DFT results

At the HSE06 level, orthorhombic MgK₂S₂ in Ibam shows a computed band-gap energy of 3.86 eV.

At the PBE0 level, rhombohedral cesium perrhenate in R3 shows a computed band-gap energy of 7.03 eV.

According to HSE06, monoclinic antimony pentoxide in C2/c has a computed band-gap energy of 2.29 eV. When Sb2O5 (phase not stated) is measured, the band gap is 3.0 eV (anodic passive film on the metal).

According to DD-RSH-CAM with spin-orbit coupling, CaPtO2 in C2/m has a computed band-gap energy of 4.09 eV.

According to HSE06, tetragonal TiZr₂GeO₈ in I4̄2m has a computed band-gap energy of 3.97 eV.

At the HSE06 level, La2(SeO3)3 in P-1 shows a computed band-gap energy of 5.40 eV.

At the HSE06 level, rhombohedral CdGe₄Si₄S in R3m shows a computed band-gap energy of 1.15 eV.

At the r2SCAN level, monoclinic ReV₅H₃ in Cm shows a computed band-gap energy of 0.00 eV.

At the r²SCAN+rVV10 level, trigonal nitrogen trifluoride in P3̄ shows a computed band-gap energy of 7.22 eV.

According to HSE06, orthorhombic CaGeN₂ in Pca2₁ has a computed band-gap energy of 3.81 eV.

According to G0W0 with spin-orbit coupling, Sr8Be2GeSi5B4O28 in P-4 has a computed band-gap energy of 7.79 eV.

At the r²SCAN+rVV10 level, tetragonal Bi₂Pd shows a computed band-gap energy of 0.00 eV. Experimentally, it has a band gap of 0 eV (β, a metal, no gap).

According to HSE06, rhombohedral lead metastannate in R3c has a computed band-gap energy of 2.91 eV. In the lab, PbSnO3 (Fd-3m) shows a band gap of 2.8 eV (powder, UV-vis diffuse reflectance).

At the r2SCAN level, tetragonal Cr₅Si₃ shows a computed band-gap energy of 0.00 eV. Experimentally, it has a band gap of 0 eV (metallic, no gap).

According to r2SCAN, tetragonal Al₄Ga₂PtNa in P4/mmm has a computed band-gap energy of 0.00 eV.

At the r2SCAN level, Sr3Pb2Ti6SnO18 in Amm2 shows a computed band-gap energy of 1.77 eV.

At the r2SCAN level, rhombohedral BeCuSi₃ in R3m shows a computed band-gap energy of 0.00 eV.

According to r²SCAN+U, K2MgV2O7 in P42/mnm has a computed band-gap energy of 4.09 eV.

At the HSE06 level, monoclinic Sc₅LuTl₂Te₁₀ in C2/m shows a computed band-gap energy of 1.19 eV.

At the HSE06 level, trigonal MnMgTeO₆ in P3̄1c shows a computed band-gap energy of 4.25 eV.

At the an optimally tuned hybrid with spin-orbit coupling level, HgMoAsPSe2 in P3m1 shows a computed band-gap energy of 1.15 eV.

According to HSE06, monoclinic SnCaTe₂ in C2/m has a computed band-gap energy of 1.33 eV.

According to r2SCAN, HgMnO3 in R-3c has a computed band-gap energy of 0.64 eV.

At the HSE06 level, triclinic SnCaLiCl₅ in P1 shows a computed band-gap energy of 4.33 eV.

At the HSE06 level, monoclinic sodium hexafluorochromate(III) in P2₁/c shows a computed band-gap energy of 6.01 eV.

According to DD-RSH-CAM with spin-orbit coupling, hexagonal ZnKAs in P6₃/mmc has a computed band-gap energy of 1.39 eV.

According to HSE06, Tl2Ti2O5 in C2/m has a computed band-gap energy of 3.37 eV.

According to HSE06, monoclinic Nb₂LaCaO₃N₃ in Pm has a computed band-gap energy of 2.61 eV.

At the r2SCAN level, monoclinic Al₆Ba₃Ge₂O₁₆ in C2 shows a computed band-gap energy of 4.65 eV.

At the HSE06 level, trigonal Re₂TiO₆ in P3̄1m shows a computed band-gap energy of 0.15 eV.

According to HSE06, rhombohedral ScSbTe₃ in R3m has a computed band-gap energy of 0.60 eV.

At the HSE06 level, Sr2ZnSb2 in Pm shows a computed band-gap energy of 0.00 eV.